We ran r2SCAN+SOC on BaSrHfS4 (space group Cmmm) (+1% biaxial strain in the (001) plane, other dimensions held) and found that its theoretical smallest valence-to-conduction band gap at the same k-point is 1.100 eV.

We ran HSE on NaBaCoH6 (space group F-43m) (+3.38% shear strain between [110] and [001]) and found that its theoretical smallest valence-to-conduction band gap at the same k-point is 4.427 eV, its strain energy Es is 0.564 meV/atom and its σ_shear is 0.440 GPa.

We ran HSE on Sr2HgPBi (space group P2_1/m) and found that its theoretical smallest valence-to-conduction band gap at the same k-point is 0.193 eV.

We ran DD-r2SCANH on NaCuSe (space group Cmme) (-1% biaxial strain in the (001) plane) and found that its theoretical smallest valence-to-conduction band gap at the same k-point is 3.748 eV and its median optical excitation energy is 6.669 eV.

When Fr4Mg2TeSe3 (space group Cm) is calculated with HSE, the theoretical smallest valence-to-conduction band gap at the same k-point is 2.878 eV.

When NaGaCr2O8 (space group C2/m) (+1.2% biaxial strain in the (100) plane) is calculated with r²SCAN, the theoretical smallest valence-to-conduction band gap at the same k-point is 2.308 eV.

We ran DD-r2SCANH on C6H12Cl2HgN4Te3 (space group P-1) and found that its theoretical smallest valence-to-conduction band gap at the same k-point is 3.677 eV.

When unstrained SiO2 (P42/mnm) is measured, the optical gap is 8.75 eV (single crystal, 290 K, optical absorption threshold). We ran revPBE0 on beta-cristobalite silica (space group I-42d) (+6.75% shear strain between [100] and [001]) and found that its theoretical smallest valence-to-conduction band gap at the same k-point is 8.345 eV, its strain energy Es is 7.801 meV/atom and its σ_shear is 2.750 GPa.

We ran BEEF-vdW on NaSrSnNbO6 (space group F-43m) and found that its theoretical smallest valence-to-conduction band gap at the same k-point is 3.337 eV.

When AgTaO3 (space group Pm-3m) (on the lattice of KTaO3) is calculated with LDA, the theoretical smallest valence-to-conduction band gap at the same k-point is 2.160 eV.

We ran HSE06+D3(BJ) on GeAsSe (space group Pnna) (+4.5% uniaxial strain along [100]) and found that its theoretical smallest valence-to-conduction band gap at the same k-point is 2.250 eV.

We ran HSE on an ultrathin sheet of C3NH5I (on the lattice of C3NH5Br) and found that its theoretical smallest valence-to-conduction band gap at the same k-point is 4.663 eV.